carbon dioxide (CO$_2$) [Pbcn], at 1 GPa by HSE06+D3 => cell volume per atom 14 A^3/atom; vs expt.: CO2 (Pa-3) at ambient pressure: volume 14.82 Å³/atom (150 K, diffraction)
Sn$_3$Au$_{12}$Sb [Fmm2] by SevenNet-l3i5 (machine-learned potential) => cell volume per atom 20 A^3/atom
copper indium ditelluride (CuInTe$_2$) [Pmn2$_1$], (001)-plane biaxial strain: -3% by PET-OMAD-S (machine-learned potential) => cell volume per atom 29 A^3/atom; vs expt.: unstrained CuInTe2 (I-42d): volume 29.33 Å³/atom (diffraction)
Ru$_3$MoSi$_2$ [P4/mmm] by r2SCAN+rVV10 => cell volume per atom 13 A^3/atom
Zr$_5$S$_8$ [R$\bar{3}$m] by MACE-MPA-0 (machine-learned potential) => cell volume per atom 21 A^3/atom
RhPd8 [I4/mmm], +2.25% biaxial strain in the (001) plane by PBEsol => cell volume per atom 15 A^3/atom
Mn2Co21B6 [Fm-3m], +1.5% biaxial strain in the (001) plane by PBEsol => cell volume per atom 9 A^3/atom
NiCo$_3$Fe$_4$ [Pmmm] by SCAN => cell volume per atom 11 A^3/atom
SnPb$_3$S$_4$ [Cmmm] by LDA => cell volume per atom 24 A^3/atom
SnAl$_4$SiTe$_2$ [I$\bar{4}$] by PET-OMAD-S+D3(BJ) (machine-learned potential) => cell volume per atom 27 A^3/atom
Rh$_7$Ti [Fm$\bar{3}$m], (110)-plane biaxial strain: +2% by PBEsol => cell volume per atom 14 A^3/atom
LaSc2Si4 [Immm], -1.5% biaxial strain in the (001) plane by MACE-MPA-0 (machine-learned potential) => cell volume per atom 19 A^3/atom
ruthenium tetraoxide (RuO$_4$) [C2/c], (001)-plane biaxial strain: +2% by HSE06+D3 => cell volume per atom 17 A^3/atom
CoIrHfSc [F$\bar{4}$3m], (110)-plane biaxial strain: +2% by PBEsol => cell volume per atom 16 A^3/atom
HgBrI [Cmc2$_1$], at 2 GPa by rev-vdW-DF2 => cell volume per atom 32 A^3/atom
Pd$_2$PtCd [P4/mmm] by r²SCAN => cell volume per atom 16 A^3/atom
Sn$_5$SSe$_3$Te [R3m], at 4 GPa by PBEsol => cell volume per atom 25 A^3/atom
Sn3ZnO4 [Amm2] by vdW-DF3-opt2 => cell volume per atom 18 A^3/atom
Fe$_2$Hf [Fd$\bar{3}$m] by r2SCAN-L => cell volume per atom 14 A^3/atom
Sr2YVO6 [P21/c], at 8 GPa by PBEsol => cell volume per atom 12 A^3/atom
Rh$_8$Mo [I4/mmm], (001)-plane biaxial strain: -3% by PBEsol => cell volume per atom 13 A^3/atom
Ti$_3$W$_2$C$_5$ [R$\bar{3}$m] by PET-OMat-S (machine-learned potential) => cell volume per atom 10 A^3/atom
In2GaAlAs4 (indium gallium aluminum arsenide) [P3m1, No. 156] by PET-OMAD-S (machine-learned potential) => cell volume per atom 26 A^3/atom
Pd$_3$Co$_4$Fe$_3$ [P3m1] by r²SCAN => cell volume per atom 13 A^3/atom